InAl2N3 in Cmc21 was studied in PET-OMat-S (machine-learned potential), where its compression modulus equals 165 GPa.
hcp scandium (6 GPa) was studied in MACE-MPA-0 (machine-learned potential), where its atomic volume equals 21.8 Å^3/atom. When Sc (P63/mmc) at ambient pressure is measured, the volume is 25.00 Å³/atom (diffraction).
ScGe2SbTe5 in P3m1 (-0.75% biaxial strain parallel to (0001)) was studied in rev-vdW-DF2, where its atomic volume equals 28.9 Å^3/atom.
Within PET-MAD-S 1.6 (machine-learned potential), LiMg2Sn in Cm (remark: doubtful: it relaxed to a cell whose proportions differ from the given one's by over 8%) is found to have an atomic volume of 21.8 Å^3/atom.
Within DFT (PBEsol), Ba2PCl in R-3m (+1.6% uniaxial strain along [11-20]) is found to have an atomic volume of 34.1 Å^3/atom. Measurements on unstrained Ba2PCl (R-3m) find a volume of 35.15 Å³/atom (diffraction).
Within r2SCAN meta-GGA, ordered Sn0.2Si0.8C in I-4m2 (shear strain of +5.4% between the [100] and [001] directions) is found to have a strain-induced change in total energy of 21.26 meV/atom and a tangential stress of 11.11 GPa.
Within DFT (PBEsol), MgHgZnTe3 in P3m1 is found to have an atomic volume of 25.4 Å^3/atom.
Within rVV10, SbBN2 in C2/m is found to have a volumetric mass density of 4.736 g/cm3, a nearest-neighbor distance averaged over all atoms of 1.627 Å, a cell parameter a of 16.00 Å, a lattice constant b of 2.857 Å, a cell length c of 5.000 Å and a lattice angle β of the conventional cell of 99.80 deg.